Simulation summary

Crystal & Symmetry & System & Functional & Remark & Result & measured \\
\hline
rock-salt LiCl & Fm-3m & - & DFT-PBEsol & - & calculated density 2.169 g/cm3; ⟨d$_{NN}$⟩ 2.532 Å; cell length a 5.064 Å; Cl-site bond length averaged over the 6 nearest neighbours 2.532 Å & density 2.07 g/cm³ (cubic, 298 K), a = 5.15 Å (rock salt) \\
orthorhombic Sn & Imma & -4.5% (001) biaxial strain & DFT-PBEsol & - & longest Sn bond length in the first coordination shell 3.444 Å; out-of-plane strain normal to (001) 4.578 % & - \\
BaBiO2Br & I4mm & +2% uniaxial strain along [110], other dimensions held & HSE06@PBE & - & theoretical bandgap energy 2.85 eV & - \\
trigonal MoZr$_2$N$_3$ & P$\bar{3}$m1 & under uniaxial strain of -0.8% in the [0001] direction & DFT-PBE & - & D(E) averaged from about 0.2 eV below to about 0.2 eV above E$_F$ 0.503 states/eV per atom & - \\
SnHfSe$_2$Te$_2$ & - & freestanding sheet & DFT-PBE & - & formation energy -0.63 eV atom⁻¹ & - \\
rock-salt ScN & Fm-3m & - & DFT-PBE & - & cell volume per atom 11.5 Å3/atom & volume 11.46 Å³/atom (diffraction) \\
rhombohedral HgLi$_2$Si$_2$O$_6$ & R$\bar{3}$ & - & DFT-PBE & - & formation energy -1.84 eV atom⁻¹ & - \\
orthorhombic Sc$_2$InN$_3$ & Immm & cell parameters taken from YSc$_2$N$_3$ & PET-OMat-S (machine-learned potential) & - & Voigt–Reuss–Hill shear modulus 96.99 GPa; Young's modulus E in the Hill approximation 238.2 GPa & - \\
hexagonal ZrN & P6$_3$/mmc & under uniaxial strain of -3% in the [1$\bar{1}$00] direction & DFT-r2SCAN & without LO-TO splitting & highest Γ-point phonon frequency 624 cm⁻¹ & - \\
Ba3In2O5Cl2 & I4/mmm & - & PW91 & - & theoretical direct gap E$_g$,dir 1.848 eV & - \\
MoSSe & - & freestanding sheet & DFT-r2SCAN & doubtful & electron affinity χ 4.43 eV & - \\
rhombohedral AlScO$_3$ & R3m & under uniaxial strain of -2% in the [11$\bar{2}$0] direction & GLLB-SC & - & theoretical direct gap E$_g$,dir 7.410 eV & - \\